{"compound": "Pb₂ZnSeTe₂", "space_group": "P3m1", "system": "at 6 GPa", "method": "DFT-LDA", "average volume per atom [Å^3/atom]": 24.9}
{"compound": "β-iron monoboride", "system": "-0.8% biaxial strain in the (001) plane", "method": "r2SCAN meta-GGA", "DOS within ~0.2 eV of EF [states/eV per atom]": 0.590, "spin polarization near the Fermi level [%]": -33.40, "maximum local spin moment [μB]": 1.934, "expt.": "unstrained FeB (Pnma): ordered moment = 1.1 μB (for Fe, 4 K, magnetisation)"}
{"compound": "YInAl₂O₆", "space_group": "Cm", "method": "MACE-MPA-0+D3(BJ) (machine-learned potential)", "remark": "without LO-TO splitting", "highest phonon wavenumber at q = 0 (without LO–TO splitting) [cm⁻¹]": 776}
{"compound": "Ta₅N₆", "space_group": "P6₃/mcm", "method": "MACE-MPA-0 (machine-learned potential)", "formation energy per atom [eV per atom]": -1.21}
{"compound": "LiMn₂Te₄", "space_group": "Fd-3m", "system": "spins ferromagnetic", "method": "r2SCAN meta-GGA", "remark": "doubtful: the average over energy may be far from the value at the Fermi level itself, and can even change the other way", "spin polarization near the Fermi level [%]": 87.30}
{"compound": "Hf₂GeSiO₈", "space_group": "Cmm2", "method": "PET-OMat-S (machine-learned potential)", "Voigt–Reuss–Hill shear modulus [GPa]": 120.9, "E_VRH [GPa]": 304.8, "Poisson's ratio (Voigt–Reuss–Hill average)": 0.260, "longitudinal acoustic velocity (polycrystalline average) [km s⁻¹]": 7.029, "vt (polycrystal) [km s⁻¹]": 4.002, "elastic Debye temperature θD [K]": 600.4}
{"compound": "NiAuAg₆In₄", "space_group": "Cm", "method": "WC", "DOS within ~0.4 eV of EF [states/eV per atom]": 0.350}
{"compound": "chalcopyrite zinc germanium arsenide", "space_group": "I-42d", "system": "+1% uniaxial strain along [001]", "method": "DFT-LDA", "E(ε) − E(0) [meV/atom]": 0.530, "uniaxial stress σ (positive in tension) [GPa]": 0.773}
{"compound": "Ga₅P₃As₂", "space_group": "R3m", "system": "-4.5% uniaxial strain along [1-100]", "method": "DFT (PBE)", "average volume per atom [Å^3/atom]": 21.4}
{"compound": "Ti₅AlI₂", "space_group": "I4/mmm", "system": "-2% uniaxial strain along [001]", "method": "PBE+D3(BJ)", "average volume per atom [Å^3/atom]": 20.8}
{"compound": "InTe", "space_group": "Pm-3m", "method": "DFT-LDA", "remark": "doubtful", "DOS within ~0.2 eV of EF [states/eV per atom]": 0.610, "⟨vF⟩ [10⁵ m/s]": 7.487}
{"compound": "SnGeSeTe", "space_group": "R3m", "system": "+1.5% biaxial strain in the (0001) plane", "method": "DFT (PBEsol)", "average volume per atom [Å^3/atom]": 26.7}
{"compound": "HgMg3S3Se", "space_group": "P3m1", "method": "PBEsol+SOC", "remark": "doubtful: it includes the strain energy of another functional's geometry", "formation energy per atom [eV per atom]": -1.05}
{"compound": "KNaGa₂Te₄", "space_group": "I422", "method": "r2SCAN meta-GGA", "remark": "without LO-TO splitting", "highest phonon wavenumber at q = 0 (without LO–TO splitting) [cm⁻¹]": 228}
{"compound": "CaZrPt₄", "space_group": "F-43m", "system": "on the lattice of BaZrPt4", "method": "rSCAN", "DOS within ~0.2 eV of EF [states/eV per atom]": 0.513}
{"compound": "TaMo3", "space_group": "Cmmm", "method": "LAK", "calculated electronic band gap [eV]": 0.00}
{"compound": "CdHg₂Zn₂S₅", "space_group": "Imm2", "system": "+1.5% biaxial strain in the (010) plane", "method": "PBE+D3(BJ)", "calculated electronic band gap [eV]": 0.60}
{"compound": "Sn2GeSiO8", "space_group": "P2/m", "system": "+2.25% biaxial strain in the (001) plane, other dimensions held", "method": "r2SCAN+D3(BJ)", "reciprocal of the direction-averaged inverse hole effective mass [m0]": 1.597}
{"compound": "MoPtNiAl₃", "space_group": "Amm2", "method": "PET-OMat-S (machine-learned potential)", "softest optical mode frequency at q = 0 (negative if unstable) [cm⁻¹]": 104.7}
{"compound": "RuRh", "space_group": "C2", "system": "at 16 GPa", "method": "AM05", "average volume per atom [Å^3/atom]": 12.7}
{"compound": "SnGeTe₄", "space_group": "P-3m1", "method": "rev-vdW-DF2", "formation energy per atom [eV per atom]": -0.05}
{"compound": "HfSiC₂", "space_group": "P3m1", "method": "revPBE", "reciprocal of the direction-averaged inverse hole effective mass [m0]": 0.862}
{"compound": "PdAuAg6", "space_group": "P4/mmm", "system": "-0.8% biaxial strain in the (001) plane", "method": "LAK", "DOS within ~0.2 eV of EF [states/eV per atom]": 0.232}
{"compound": "WReS2Se2", "space_group": "Pm", "method": "PBE+D3(BJ)", "formation energy per atom [eV per atom]": -0.50}
{"compound": "In3PAs2", "space_group": "Imm2", "method": "DFT (PBE)", "remark": "without LO-TO splitting", "highest phonon wavenumber at q = 0 (without LO–TO splitting) [cm⁻¹]": 293}
{"compound": "α-manganese telluride", "space_group": "P6₃/mmc", "system": "-3% biaxial strain in the (0001) plane", "method": "DFT (PBE)", "total magnetic moment per atom [Bohr magnetons per atom]": 0.00}
{"compound": "ZrTaWC₃", "space_group": "P-3m1", "system": "-1.6% uniaxial strain along [1-100]", "method": "DFT (PBEsol)", "average volume per atom [Å^3/atom]": 11.1}
{"compound": "ScAlAs₂", "space_group": "P3m1", "method": "DFT-LDA", "average volume per atom [Å^3/atom]": 24.7}
{"compound": "Ga₂TeSe", "space_group": "R3m", "system": "-3.6% biaxial strain in the (0001) plane, other dimensions held", "method": "DFT-LDA", "calculated minimum vertical band gap [eV]": 0.810, "expt.": "GaTe0.5Se0.5 (alloy, monoclinic, C2/m): band gap = 1.8 eV (nanostructure, photoluminescence)"}
{"compound": "fluorite-type platinum dialuminide", "space_group": "Fm-3m", "system": "+2% biaxial strain in the (001) plane", "method": "PET-OMAD-S (machine-learned potential)", "remark": "without LO-TO splitting", "highest phonon wavenumber at q = 0 (without LO–TO splitting) [cm⁻¹]": 310}
{"compound": "BaPbSn₂O₆", "space_group": "P4/mmm", "method": "MACE-MPA-0 (machine-learned potential)", "Voigt–Reuss–Hill shear modulus [GPa]": 79.00, "E_VRH [GPa]": 198.8, "single-crystal elastic constant C11 [GPa]": 241.8, "single-crystal elastic constant C12 [GPa]": 85.84, "single-crystal elastic constant C13 [GPa]": 82.47, "single-crystal elastic constant C33 [GPa]": 248.3}
{"compound": "TiSiC₂", "space_group": "P3m1", "system": "+1.5% biaxial strain in the (0001) plane, other dimensions held", "method": "MACE-MPA-0+D3(BJ) (machine-learned potential)", "E(ε) − E(0) [meV/atom]": 6.831, "avg. in-plane stress (+ = tension) [GPa]": 6.232}